Computed values

Task: estimate the PET-OMat-S+D3(BJ) (machine-learned potential) result for tetragonal ordered InP₀.₂As₀.₈ (I-4m2, tetragonal) (+3% biaxial strain parallel to (001)).
Answer: volume 28.6 Å3/atom

Task: estimate the DFT (LDA) result for Sr2HfPbO6 (Fm-3m).
Answer: volume 14.0 Å3/atom

Q: What does SevenNet-0 (machine-learned potential) give for 6H-carborundum (P63mc before relaxation)?
A: The volume is 10.5 Å3/atom.
Experimentally, SiC (P63mc) has a volume of 10.36 Å³/atom (6-layer polytype, diffraction).

Task: estimate the MACE-MPA-0 (machine-learned potential) result for wurtzite gallium(III) antimonide.
Answer: volume 29.7 Å3/atom

Task: estimate the PET-OMat-S+D3(BJ) (machine-learned potential) result for Sc3InN4 (Cmmm).
Answer: volume 11.6 Å3/atom

Task: estimate the CHGNet 0.3.0 (machine-learned potential) result for SrRu2TiO6 (P4/mmm).
Answer: volume 11.8 Å3/atom

Task: estimate the DFT (LDA) result for tetragonal C1 Si6 Sn1 (P-42m, tetragonal).
Answer: volume 18.4 Å3/atom

Q: What does PET-OMat-S (machine-learned potential) give for In5GaP6 (P3m1)?
A: The volume is 25.5 Å3/atom.